| Compound | Space group | System | Method | Remark | Result | observed |
|---|---|---|---|---|---|---|
| CsDyCdSe3 | Cmcm | - | RPBE | - | cell volume per atom 35.1 A^3/atom | volume = 31.00 Å³/atom (153 K, diffraction) |
| Pb3(B3O7)(NO3) | Pnma | - | AM05 | - | a-axis lattice constant 10.558 Å; b lattice parameter 8.146 Å; c 11.143 Å | a = 10.348, b = 7.891, c = 11.212 Å (293 K, diffraction, on the paper's own axes) |
| B19 TiPd | - | - | BEEF-vdW | - | a-axis lattice constant 4.612 Å; b lattice parameter 2.815 Å; c 4.910 Å | a = 4.55 Å (powder, X-ray diffraction, on the paper's own axes) |
| zinc-blende BP | F-43m | on the r2SCAN structure | G0W0 and the Wannier-Mott model, for the lowest exciton, which may be dark or indirect | estimated for the indirect exciton, with the direct one at 4.49 eV, and with the binding by the Wannier–Mott model | calculated optical band gap energy 2.12 eV | band gap = 2.0 eV (298 K) |
| fcc aluminum | - | - | rVV10 | - | longitudinal elastic wave velocity 6.67 km/s; vT 3.42 km/s; Debye temperature θD 448 K | longitudinal speed of sound = 6.36 km/s (polycrystal, commercial purity foil, ultrasonic velocity), transverse speed of sound = 3.08 km/s (293 K, isotropic solid), Debye temperature = 428 K (low-temperature value) |
| Cr5Ge3 | I4/mcm | - | r²SCAN+rVV10 | in its own antiferromagnetic order | total magnetic moment per atom 0.00 μB per atom | - |
| cubic boron antimonide | - | - | revPBE+D3 | - | a-axis lattice constant 5.198 Å | - |
| pyrite FeS2 | Pa-3 | on the r2SCAN structure | LC-ωPBE | - | calculated Eg (direct) 7.24 eV | - |
| pyrophanite (manganese titanate) | - | - | RPBE | the highest polar mode's | zone-centre transverse optical phonon frequency 622 cm⁻¹ | - |
| BaSn2S5 | Pccn | - | PBEsol | - | a-axis lattice constant 6.654 Å; b lattice parameter 10.646 Å; c 11.211 Å | a = 6.674, b = 10.607, c = 11.394 Å (293 K, diffraction, on the paper's own axes) |
| Cs2W3O9(TeO3) | P6_3 | - | r²SCAN+D4 | - | single-crystal elastic constant C33 53.9 GPa; single-crystal elastic constant C44 21.6 GPa; single-crystal elastic constant C66 48.8 GPa | - |
| Heusler Mn2VAl | Fm-3m | - | vdW-DF2 | - | cell volume per atom 12.8 A^3/atom | - |
| Pd2Ga | Pnma | - | vdW-DF3-opt2 | - | cell volume per atom 14.7 A^3/atom | volume = 14.43 Å³/atom (295 K, diffraction) |
| LiLuF4 | I41/a | - | LDA | - | a-axis lattice constant 5.021 Å; c 10.329 Å | a = 5.123, c = 10.52 Å (single crystal) |
| C15 GdFe2 | Fd-3m | - | r2SCAN | - | a-axis lattice constant 7.383 Å | a = 7.43 Å (MgCu2 type, powder, X-ray diffraction) |
| Ba3V4O13 | C2/c | - | r²SCAN+rVV10 | - | ε(0) 9.6 | static permittivity = 9.6 (polycrystal, microwave dielectric measurement) |
| BiVO2(SeO3)2 | P2_1/c | - | PBE | it relaxed far from the starting structure | cell volume per atom 15.2 A^3/atom | volume = 13.71 Å³/atom (293 K, diffraction) |
| trirutile nickel tantalate | - | - | r²SCANh | - | calculated bandgap 4.12 eV | - |
| sodium metasilicate | Cmc2_1 | - | RPBE | - | formation energy from the elements -2.22 eV atom⁻¹ | formation enthalpy = -1554.9 kJ/mol (298 K) |
| La3Ni | Pnma | - | rVV10 | - | formation energy from the elements -0.19 eV atom⁻¹ | formation enthalpy = -52.1 kJ/mol |
| perovskite holmium cobaltite | - | - | r²SCAN+rVV10 | 4f levels left out | calculated bandgap 1.06 eV | - |
| Be3Al2Si6O18 beryl | - | - | r²SCAN+rVV10 | - | a-axis lattice constant 9.204 Å; c 9.201 Å | a = 9.206, c = 9.205 Å (beryl, X-ray diffraction) |
| orthorhombic terbium manganite | - | - | BLYP | - | ε(0) 24.2 | static permittivity = 19.85 (single crystal, along c, 5 K, infrared reflectivity) |
| L12 PdCu3 | Pm-3m | - | B3LYP | - | formation energy from the elements -0.16 eV atom⁻¹ | - |
| cesium hydroxide | Cmc2_1 | - | HSE06+D3 | - | calculated Eg (direct) 5.62 eV | - |
| iron oxychloride | Pmmn | - | vdW-DF2 | - | calculated bandgap 0.21 eV | band gap = 1.9 eV |
| iron pyroborate | P-1 | - | AM05 | - | Fe spin magnetic moment ms 3.34 Bohr magnetons | - |
| cuprous chromite | R-3m | - | MS2 | - | single-crystal elastic constant C33 489 GPa; single-crystal elastic constant C44 35.6 GPa; single-crystal elastic constant C66 74.6 GPa | C33 = 470 GPa (experimental value quoted from Aktas et al.) |
| lithium azide | C2/m | - | r²SCAN+D3 | - | calculated bandgap 4.13 eV | - |
| β-lead dioxide | - | - | vdW-DF3-opt2 | - | cell volume per atom 14.5 A^3/atom | volume = 13.87 Å³/atom (diffraction) |
| beta-NbPt3 | - | - | r²SCAN+D4 | - | formation energy from the elements -0.73 eV atom⁻¹ | - |
| SrTa2O6 | Pnma | on the r2SCAN structure | G0W0 from r²SCAN, plus r²SCAN's shift by spin-orbit coupling | - | calculated bandgap 5.27 eV | band gap = 4.4 eV (orthorhombic) |